## L12 GaPt3
r²SCAN results
elastic shear modulus: 87 GPa
modulus of elasticity: 234 GPa

## BN (P-62c)
r²SCAN+rVV10 results
ΔHf: -1.40 eV/atom
experimental value: BN (P63/mmc): formation enthalpy = -250 kJ/mol (298 K, NIST-JANAF thermochemical tables)

## monoclinic HfW7 (C2/m), (22-1) face
r²SCAN results
γ_surf: 3.21 J m⁻²

## orthorhombic CuGaSeTe (I212121)
r²SCAN+rVV10 results
calculated density: 5.84 g/cm3
formation energy with respect to competing phases: 24 meV/atom
E_coh per atom: 3.51 eV/atom